DFT results

Crystal & Symmetry & Theory & Result & lab value \\
\hline
NiCr₂O₄ & Imma, #74 & r²SCAN+U & computed least direct gap 2.35 eV & NiCr2O4 (spinel, Fd-3m): optical gap 1.8 eV (ceramic, 298 K, UV-Vis absorption) \\
half-Heusler TiRhSb & F-43m & r²SCAN & computed least direct gap 1.84 eV & - \\
VSe₂I₂ & C2/m, #12 & HSE & computed least direct gap 1.89 eV & - \\
Sc₂GeSe₄ & Fd-3m, #227 & HSEsol & computed least direct gap 1.26 eV; density 4.51 g/cm³; energy above competing phases 91 meV/atom & - \\
Mg3SbN & Pm-3m & HSE & computed least direct gap 1.56 eV; computed band gap with spin-orbit coupling 1.26 eV; density 4.24 g/cm³; energy above competing phases -50 meV/atom & Mg3SbN (Pm-3m): smallest direct gap 1.3 eV (film, 295 K, optical absorption onset) \\
Sr₄TiSn₅O₁₆ & Cm, #8 & r²SCANh & computed least direct gap 3.66 eV; computed band gap with spin-orbit coupling 3.52 eV; density 5.27 g/cm³; energy above competing phases 162 meV/atom & - \\
Nb₃Sb₂Te₅ & I-43m, #217 & r²SCANh & computed least direct gap 1.63 eV; computed band gap with spin-orbit coupling 1.34 eV; density 8.05 g/cm³; energy above competing phases -8 meV/atom & - \\
CaThV₂O₈ & I-4m2, #119 & HSE & computed least direct gap 4.56 eV; computed band gap with spin-orbit coupling 4.56 eV & - \\